{"compound": "ScYAlN3", "space_group": "P3m1", "method": "PBEsol", "arithmetic mean of the Voigt and Reuss shear moduli [GPa]": 122.7, "aggregate Young's modulus Y (VRH) [GPa]": 306.4, "c11 [GPa]": 371.9, "c12 [GPa]": 131.2, "c13 [GPa]": 97.88}
{"compound": "Na3LiO2", "space_group": "Pn-3m", "method": "WC", "calculated bandgap energy [eV]": 2.48}
{"compound": "hafnium nickel silicide (HfNiSi)", "space_group": "F-43m, cubic", "system": "under uniaxial strain of +0.75% in the [001] direction", "method": "PBEsol", "total energy per atom referenced to zero strain [meV per atom]": 0.613, "longitudinal stress in uniaxial tension (+) or compression (−) [GPa]": 1.750}
{"compound": "lithium aluminum carbide (LiAlC)", "space_group": "P63/mmc, hexagonal", "method": "PBEsol", "remark": "doubtful", "electron effective mass [m0]": 0.29}
{"compound": "Sn2C5Si", "space_group": "R3m, rhombohedral", "method": "PET-OMAD-S (machine-learned potential)", "c44 [GPa]": 39.52, "isotropic Poisson ratio (VRH)": 0.363, "polycrystalline longitudinal sound velocity [km/s]": 6.148, "polycrystalline shear wave velocity [km/s]": 2.847, "Debye temperature from elastic constants [K]": 414.5}
{"compound": "3R graphite (C)", "system": "C2/m before relaxation", "method": "PET-OMat-S (machine-learned potential)", "remark": "doubtful: it includes the strain energy of another functional's geometry", "energy relative to the diamond cubic phase [meV per atom]": -95.54}
{"compound": "intermetallic Nb3Ru6Co2Ni", "space_group": "Pmm2, orthorhombic", "method": "PBEsol", "near-Fermi-level density of states (DOS, window half-width ≈ 0.4 eV) [states/eV per atom]": 1.020}
{"compound": "ordered Ca0.5Sr0.5F2", "space_group": "R-3m, rhombohedral", "method": "PBEsol", "mass density [g/cm^3]": 3.849, "mean nearest-neighbour (NN) spacing [Å]": 2.378, "unit-cell parameter a [Å]": 3.967, "cell parameter along the c axis [Å]": 19.35, "avg. NN distance at the Ca site (8 neighbors) [Å]": 2.386}
{"compound": "ordered Sn0.5Ge0.5Sb2Te4", "system": "sheet", "method": "HSE03", "remark": "doubtful: the k-points may have missed a band edge, or a crossing of bands", "conduction band minimum below the vacuum level [eV]": 4.11}
{"compound": "ordered Sn0.25Ge0.125Si0.625", "space_group": "Pm, monoclinic", "method": "PBEsol", "volume per atom [Å3/atom]": 24.1}
{"compound": "LuCoGa5", "space_group": "P4/mmm", "system": "-3% uniaxial strain along [001]", "method": "r2SCAN", "volume per atom [Å3/atom]": 16.1}
{"compound": "orthorhombic FeS2", "system": "under uniaxial strain of -0.8% in the [001] direction", "method": "PBE", "electron effective mass [m0]": 1.48}
{"compound": "intermetallic CoCu5Sn6", "space_group": "P-3m1, trigonal", "system": "under uniaxial strain of -2% in the [1-100] direction", "method": "PBE", "unit-cell parameter a [Å]": 4.084, "cell parameter along the c axis [Å]": 15.38, "mass density [g/cm^3]": 8.020, "mean nearest-neighbour (NN) spacing [Å]": 2.613, "minimum distance from Co to its nearest neighbors [Å]": 2.525, "longest Co–neighbour distance in the first coordination sphere [Å]": 2.643}
{"compound": "potassium cadmium phosphide (K4CdP2)", "space_group": "R-3m, rhombohedral", "method": "PBEsol", "remark": "doubtful", "reciprocal of the direction-averaged inverse hole effective mass [m0]": 2.240}
{"compound": "ordered BiTa0.5Nb0.5O4", "space_group": "Pm, monoclinic", "system": "under uniaxial strain of +1.5% in the [100] direction", "method": "PBEsol", "calculated Eg (direct) [eV]": 2.562}
{"compound": "yttrium gallium nitride (YGa2N3)", "space_group": "P-3m1, trigonal", "method": "PBE", "c33 [GPa]": 367.0, "c44 [GPa]": 73.96, "isotropic Poisson ratio (VRH)": 0.318, "polycrystalline longitudinal sound velocity [km/s]": 6.462, "polycrystalline shear wave velocity [km/s]": 3.337, "Debye temperature from elastic constants [K]": 493.7}
{"compound": "zinc-blende Si0.5Ge0.5", "space_group": "F-43m, cubic", "method": "vdW-DF-cx", "volume per atom [Å3/atom]": 21.9}
{"compound": "wurtzite AlN", "system": "uniaxial ε_[0001] = +2%, ε⊥ = 0", "method": "PBEsol", "static dielectric constant": 8.9, "measured": "unstrained AlN (P63mc): static permittivity 8.8 (at 10 GHz)"}
{"compound": "hafnium cadmium tin carbide (Hf4CdSnC2)", "space_group": "P-6m2, hexagonal", "method": "LDA", "near-Fermi-level density of states (DOS, window half-width ≈ 0.2 eV) [states/eV per atom]": 0.363}
{"compound": "ordered W0.75Mo0.25O3", "space_group": "P4mm, tetragonal", "system": "(001) biaxial strain, ε = -1.5%", "method": "PET-MAD-S 1.6 (machine-learned potential)", "total energy per atom referenced to zero strain [meV per atom]": 7.365, "mean in-plane stress (negative in compression) [GPa]": -5.608}
{"compound": "rhombohedral Al4C3", "space_group": "R-3m", "system": "+3.6% biaxial strain in the (11-20) plane", "method": "SevenNet-l3i5 (machine-learned potential)", "volume per atom [Å3/atom]": 12.3, "measured": "unstrained Al4C3 (R-3m): volume 11.42 Å³/atom (diffraction)"}
{"compound": "defect chalcopyrite CdAl2S4", "space_group": "I-4", "method": "PBE0@PBE", "calculated bandgap energy [eV]": 4.61, "measured": "band gap 4.2 eV (tetragonal, approximate)"}
{"compound": "4H-SiC", "method": "PET-OMAD-S (machine-learned potential)", "volume per atom [Å3/atom]": 10.4, "measured": "SiC (R3m): volume 10.35 Å³/atom (diffraction)"}
{"compound": "MgSnS2", "space_group": "P4mm", "method": "rev-vdW-DF2", "ΔHf [eV per atom]": -0.80}
{"compound": "InGaN2", "space_group": "P3m1", "system": "+1% uniaxial strain along [0001], other dimensions held", "method": "PBE", "remark": "doubtful: the gap is so narrow that the bands may be crossed or inverted", "calculated Eg (direct) [eV]": 0.065, "measured": "In0.5Ga0.5N (alloy, wurtzite, P63mc): band gap 1.75 eV (film, 295 K, optical absorption)"}
{"compound": "NiAgIr2", "space_group": "P4mm", "method": "SevenNet-0 (machine-learned potential)", "ΔHf [eV per atom]": 0.23}
{"compound": "intermetallic AuInSn", "space_group": "Amm2, orthorhombic", "system": "under uniaxial strain of -2% in the [001] direction", "method": "PBEsol", "volume per atom [Å3/atom]": 23.8}
{"compound": "cadmium zinc mercury telluride (Cd4ZnHgTe6)", "space_group": "Pm, monoclinic", "system": "under uniaxial strain of +1.5% in the [010] direction", "method": "PBEsol", "electron effective mass [m0]": 0.04}
{"compound": "MgNiO2", "space_group": "P3m1", "method": "PBE", "remark": "doubtful", "electron effective mass [m0]": 2.60}
{"compound": "quartz (SiO2)", "space_group": "P3221, trigonal", "method": "PET-OMat-S (machine-learned potential)", "volume per atom [Å3/atom]": 13.3, "measured": "volume 12.56 Å³/atom (diffraction)"}
{"compound": "TiWN2", "space_group": "P-6m2", "method": "PBE", "remark": "doubtful: it includes the strain energy of another functional's geometry", "ΔHf [eV per atom]": -0.98}
{"compound": "intermetallic AuCuSn2", "space_group": "P-3m1, trigonal", "method": "revPBE+D3(BJ)", "ΔHf [eV per atom]": -0.12}